Simulation summary

PBEsol run on AlFeMn₂V₂ in Cmcm, in the unit cell of Nb₂Mn₂FeAl (remark: doubtful) finished: mean distance to the nearest neighbour = 2.479 Å, mean distance from the V site to its 16 nearest neighbours = 2.861 Å
r²SCAN run on TaTi₃C₂Al₂ in Pmm2, in the unit cell of TaTi₃C₂Si₂ finished: mean distance to the nearest neighbour = 2.284 Å, mean distance from the Al site to its 10 nearest neighbours = 2.818 Å
r²SCAN run on Li₂RbCsGeO₄ in P-1, in the unit cell of CsRbLi₂SiO₄ finished: mean distance to the nearest neighbour = 2.036 Å, mean distance from the Ge site to its 4 nearest neighbours = 1.770 Å
r²SCAN run on Ti₆O in P-31m, +2% axial strain along [0001] at fixed cross-section finished: mean distance to the nearest neighbour = 2.101 Å, shortest distance from Ti to its first shell of neighbours = 2.101 Å, longest distance from Ti to its first shell of neighbours = 2.101 Å
r2SCAN+D3(BJ) run on 4Hb-TaS2 in P63/mmc, +3% uniaxial strain along [1-100], other dimensions held finished: mean distance to the nearest neighbour = 2.471 Å, shortest distance from S to its first shell of neighbours = 2.466 Å, longest distance from S to its first shell of neighbours = 2.501 Å
rVV10 run on MnMoO4 in C2/c, on the lattice of CuMoO4 finished: mean distance to the nearest neighbour = 1.856 Å, mean distance from the Mn site to its 4 nearest neighbours = 1.998 Å
r²SCAN run on beta-tin, +2.4% axial strain along [001] at fixed cross-section finished: mean distance to the nearest neighbour = 3.044 Å, shortest distance from Sn to its first shell of neighbours = 3.044 Å, longest distance from Sn to its first shell of neighbours = 3.292 Å
HSE06+D3 run on rhombohedral indium monoselenide, +2% axial strain along [1-100] at fixed cross-section finished: mean distance to the nearest neighbour = 2.647 Å, shortest distance from Se to its first shell of neighbours = 2.647 Å, longest distance from Se to its first shell of neighbours = 2.657 Å
r²SCAN run on Al₃Zr₂ in Fdd2, (001)-plane biaxial strain: -3%, cell clamped out of plane finished: mean distance to the nearest neighbour = 2.674 Å, shortest distance from Al to its first shell of neighbours = 2.585 Å, longest distance from Al to its first shell of neighbours = 3.333 Å
PBEsol run on Ru₂LaSiP in I4mm, in the unit cell of SrRu₂SiP finished: mean distance to the nearest neighbour = 2.522 Å, mean distance from the La site to its 22 nearest neighbours = 3.455 Å
r²SCAN run on Mo₅WN₃ in P3m1, (0001)-plane biaxial strain: +3%, cell clamped out of plane finished: mean distance to the nearest neighbour = 2.181 Å, shortest distance from N to its first shell of neighbours = 2.177 Å, longest distance from N to its first shell of neighbours = 2.202 Å
PBEsol run on CrInBF₆ in P1, spiral order, spins rotating in 120° steps finished: mean distance to the nearest neighbour = 1.665 Å
r²SCAN run on Pd₅S₅O₃ in Cm, in the unit cell of Ni₅S₅O₃ finished: mean distance to the nearest neighbour = 2.083 Å, mean distance from the Pd site to its first shell of neighbours = 2.156 Å
HSE06+D3 run on krypton in P6₃/mmc (remark: doubtful: two programs disagree under rVV10) finished: mean distance to the nearest neighbour = 4.333 Å, lattice constant a = 4.334 Å, lattice constant c = 7.075 Å, mean distance from the Kr site to its 12 nearest neighbours = 4.334 Å [experiment: Kr (P63/mmc): a = 4 Å (film, 26 K)]
r²SCAN run on gamma-CuTi, +1.5% shear, axes [110] and [001] finished: mean distance to the nearest neighbour = 2.560 Å, shortest distance from Ti to its first shell of neighbours = 2.603 Å, longest distance from Ti to its first shell of neighbours = 3.147 Å
r²SCAN run on SnInBa₂P in P2₁/m, in the unit cell of Ba₂GaSnP finished: mean distance to the nearest neighbour = 2.781 Å, mean distance from the In site to its first shell of neighbours = 2.463 Å
PBEsol run on MoNb in Pm-3m, -3% axial strain along [110] at fixed cross-section finished: mean distance to the nearest neighbour = 2.709 Å, shortest distance from Nb to its first shell of neighbours = 2.709 Å, longest distance from Nb to its first shell of neighbours = 2.764 Å
r²SCAN run on MgCd2ZnTe4 in R3m, -2.25% biaxial strain in the (0001) plane, other dimensions held finished: mean distance to the nearest neighbour = 2.718 Å, shortest distance from Cd to its first shell of neighbours = 2.772 Å, longest distance from Cd to its first shell of neighbours = 2.800 Å
HSE06 run on NaAgBaFeV2O8 in P3m1, +2% biaxial strain in the (0001) plane, other dimensions held finished: mean distance to the nearest neighbour = 1.892 Å
r²SCAN run on Nb₁₀W in C2/m, in the unit cell of WMo₁₀ finished: mean distance to the nearest neighbour = 2.716 Å, mean distance from the Nb site to its 8 nearest neighbours = 2.732 Å
HSE06 run on CsO₂Cl in Cmcm, (100)-plane biaxial strain: +3%, cell clamped out of plane finished: mean distance to the nearest neighbour = 1.971 Å, shortest distance from Cs to its first shell of neighbours = 3.227 Å, longest distance from Cs to its first shell of neighbours = 3.439 Å
PBEsol run on Li2MnCl4 in I-42m, spins 120° spiral finished: mean distance to the nearest neighbour = 2.339 Å
PBEsol run on titanium tritelluride in P4/mmm, (110)-plane biaxial strain: +2%, cell clamped out of plane finished: mean distance to the nearest neighbour = 3.011 Å, shortest distance from Te to its first shell of neighbours = 3.011 Å, longest distance from Te to its first shell of neighbours = 3.087 Å
r²SCAN run on NbZrHfSb in I4/mmm, in the unit cell of ZrTiNbSb finished: mean distance to the nearest neighbour = 2.955 Å, mean distance from the Hf site to its 10 nearest neighbours = 2.982 Å
r²SCAN run on Cd6Si2NF in Fm-3m, on the lattice of Ca6Si2NF finished: mean distance to the nearest neighbour = 2.546 Å, mean distance from the Cd site to its 2 nearest neighbours = 2.381 Å
r²SCAN run on Al₂MoTi₃ in P-3m1, +1.5% axial strain along [0001] at fixed cross-section finished: mean distance to the nearest neighbour = 2.719 Å, shortest distance from Ti to its first shell of neighbours = 2.688 Å, longest distance from Ti to its first shell of neighbours = 3.241 Å
r²SCAN run on Zr₂Ti₂CN₃ in R-3m, in the unit cell of Hf₂Zr₂CN₃ finished: mean distance to the nearest neighbour = 2.273 Å, mean distance from the Ti site to its 6 nearest neighbours = 2.242 Å
PBEsol run on MoGd₂O₂ in I4/mmm, +2% axial strain along [001] at fixed cross-section finished: mean distance to the nearest neighbour = 2.491 Å, shortest distance from O to its first shell of neighbours = 2.253 Å, longest distance from O to its first shell of neighbours = 2.253 Å
PBEsol run on Ir3Fe3Cu2 in Cmmm, -3.6% biaxial strain in the (001) plane, other dimensions held finished: mean distance to the nearest neighbour = 2.465 Å, shortest distance from Cu to its first shell of neighbours = 2.494 Å, longest distance from Cu to its first shell of neighbours = 2.598 Å
rVV10 run on XeC₂O₄F₂ in P-1, in the unit cell of XeN₂O₄F₂ finished: mean distance to the nearest neighbour = 1.466 Å, mean distance from the C site to its 2 nearest neighbours = 1.172 Å
r2SCAN+D3(BJ) run on γ-selenium dioxide, (001)-plane biaxial strain: -3%, cell clamped out of plane finished: mean distance to the nearest neighbour = 1.691 Å, shortest distance from O to its first shell of neighbours = 1.637 Å, longest distance from O to its first shell of neighbours = 1.799 Å
r²SCAN run on ScTaO4 in P21, +1.5% shear strain between [100] and [010] finished: mean distance to the nearest neighbour = 2.016 Å, shortest distance from O to its first shell of neighbours = 1.942 Å, longest distance from O to its first shell of neighbours = 2.301 Å